Simulation summary

HSE06@PBE run on Ga3AlN4 [P3m1], (11-20) surface, 7.9 Å film finished: theoretical electronic band gap = 3.20 eV [expt.: Ga3AlN4 (alloy, P63mc): band gap = 3.95 eV (film, 106 nm, 300 K, spectroscopic ellipsometry)]